Computed values

Compound  Symmetry  Case  Theory  Remark  Result  measured
moissanite-6H (silicon carbide)  -  at 12 GPa, starting from the P63mc structure (form 2)  DFT-PBE  -  theoretical band gap 2.01 eV  SiC (6H, P63mc) at ambient pressure: band gap 3.0 eV (298 K)
FeCoSn2  P6/mmm  -  DFT-PBE  doubtful: it includes the strain energy of another functional's geometry  formation energy -0.02 eV per atom  -
ordered Sn0.5Si1.5GeC  Pmm2, no. 25  ε_biax = +2.4% in the (001) plane  DFT-r2SCAN  -  longest distance from Si to its first shell of neighbours 2.319 Å; strain normal to the (001) plane -3.532 %  -
Hf2Ti3N5  R-3m  +2% uniaxial strain along [0001]  DFT-PBEsol  -  volume 10.3 Å³ per atom  -
Lu2Fe2CoSi5  Ibam, no. 72  -  DFT-PBE  -  net magnetic moment 0.00 μB per atom  -
CaCdC2O6  R-3, no. 148  -  DFT-PBE  -  mean electron effective mass 0.84 electron masses  -
Mg2Pb  Fm-3m  at 2 GPa  PET-OMat-S (machine-learned potential)  -  volume 26.1 Å³ per atom  Mg2Pb (Fm-3m) at ambient pressure: volume 26.62 Å³/atom (diffraction)
fluorite-type lanthanum dihydride  Fm-3m, no. 225  initial space group I4/mmm  PW91  -  formation energy -0.65 eV per atom  formation enthalpy -0.698 eV/atom (298 K)
Ga3YN4  P-43m, no. 215  -  PET-MAD-S 1.6 (machine-learned potential)  -  shear modulus (Hill average) 64.90 GPa; Young's modulus (Hill average) 171.3 GPa; elastic constant C11 214.5 GPa; elastic constant C12 130.9 GPa; elastic constant C44 87.13 GPa; Poisson's ratio (Hill average) 0.320  -
ScBiO3  P63/mmc, no. 194  -  GW (G0W0 from PBE)  -  theoretical band gap 2.97 eV  -
InAlSb2  P3m1  -  GW (G0W0 from PBE)  -  theoretical smallest direct gap 0.709 eV  -
Zr3Ge3N8  R3, no. 146  ε_biax = -2% in the (0001) plane  DFT-PBEsol  doubtful  hole mass (harmonic mean over directions) 1.639 m_e  -
Sn3GeO4  P21  -3% biaxial strain in the (010) plane, other dimensions held  HSE06@PBE  -  theoretical smallest direct gap 2.081 eV  -
VTaC2  P4/mmm, no. 123  -  DFT-PBE  -  bulk modulus 308 GPa  -
aluminum arsenide  -  -1% uniaxial strain parallel to [111]  r2SCAN+D4  -  energy relative to the unstrained cell 1.014 meV/atom; uniaxial stress, positive in tension -1.409 GPa  -
FeSi  P6/mmm  -  PET-OMat-S (machine-learned potential)  -  energy relative to the P213 structure 204.7 meV/atom  -
ordered AlP0.5Sb0.5  R3m, no. 160  ε_biax = -1% in the (0001) plane  DFT-PBE  -  lattice constant a 4.098 Å; lattice constant c 20.49 Å; density 3.454 g/cm³; mean distance to the nearest neighbour 2.460 Å; shortest distance from Al to its first shell of neighbours 2.388 Å; longest distance from Al to its first shell of neighbours 2.675 Å  -
TiBiFe2O6  R3, no. 146  under 6 GPa  SCAN  -  net magnetic moment 0.01 μB per atom  -
HgIn5  P-6m2, no. 187  -  r2SCAN+D4  -  density of states within about 0.2 eV of the Fermi level 0.421 states/eV per atom  -
B2 MgAg  -  +1.5% (111) biaxial strain, out-of-plane dimension fixed  DFT-PBEsol  -  theoretical band gap 0.00 eV  unstrained MgAg (Pm-3m): band gap 0 eV (metallic, no gap)
ordered RuGe0.25Si0.75  R3, no. 146  +1.5% uniaxial strain parallel to [0001]  DFT-r2SCAN  -  theoretical smallest direct gap 0.318 eV  -
ordered Hf0.5Zr0.5Se2  -  2D slab, uniaxial strain εxx = +1%, x ∥ shortest lattice vector  DFT (LDA)  -  lowest optical phonon at the zone centre (negative if imaginary) 50.53 cm⁻¹  -
ordered Si0.625Ge0.375  P-43m, no. 215  -  B3LYP  -  theoretical band gap 1.71 eV  -
BaSnTi2O6  I4mm, no. 107  -  optB86b-vdW  -  hole mass (harmonic mean over directions) 1.225 m_e  -